First-principles data

1. hexagonal Cd1 Cs1 P1 in #194, elements: metals: DFT-r2SCAN energy of the cheapest swap of two unlike atoms 2.62 eV
2. orthorhombic As2 Zr3 in #62: DFT-r2SCAN volume 20.2 Å³/atom
3. CaLaCo4Ge4 in P4/mmm: DFT-r2SCAN shear modulus 60 GPa, Young's modulus 149 GPa
4. LuOsB2 in Pnma, (101) surface: DFT-r2SCAN work function 2.77 eV
5. monoclinic Hg1 O4 Sm2 in #12: an optimally tuned hybrid (remark: 4f levels left out) theoretical band gap 4.25 eV
6. (110)-oriented orthorhombic B4 Co2 V1 surface in #71, treated as non-magnetic: DFT-r2SCAN surface energy 2.71 J/m2
7. orthorhombic Cd1 Hg1 O1 Se1 in #29: r2SCAN+rVV10 energy of formation -0.64 eV/atom
8. rhombohedral ordered ZnSe<sub>0.8</sub>S<sub>0.2</sub> in #160, neutral zinc vacancy, zinc chemical potential at its upper limit: r2SCAN+rVV10 defect formation energy 3.57 eV
9. trigonal In4 O9 Sc2 in #165: a fit to the RPA's screening (on r2SCAN's bands) inverse range of the screening 1.42 Å⁻¹
10. (211)-oriented tetragonal Ge3 Ta4 V1 surface in #140: DFT-r2SCAN work function 4.37 eV
11. tetragonal Mg1 N5 Zr4 in #87: r2SCAN+rVV10 density 6.52 g/cm³, energy above competing phases 13 meV/atom, cohesive energy 6.87 eV/atom, states at Fermi level 0.20 per eV per atom
12. CS2 in Cmce, (100) surface: r2SCAN+rVV10 surface energy 0.10 J/m2
13. CuAu-type silver indium sulfide: r2SCAN+rVV10 volume 24.2 Å³/atom; vs expt.: AgInS2 (R-3m): volume 19.76 Å³/atom (diffraction)
14. (001)-oriented orthorhombic Ag1 Ni1 Y1 surface in #63, treated as non-magnetic: DFT-r2SCAN work function 3.89 eV
15. marcasite-type RuP2 in Pnnm, (110) surface: DFT-r2SCAN surface energy 2.01 J/m2
16. tetragonal Ge1 Mo1 Si1 in #129: DFT-r2SCAN energy of the cheapest swap of two unlike atoms 0.59 eV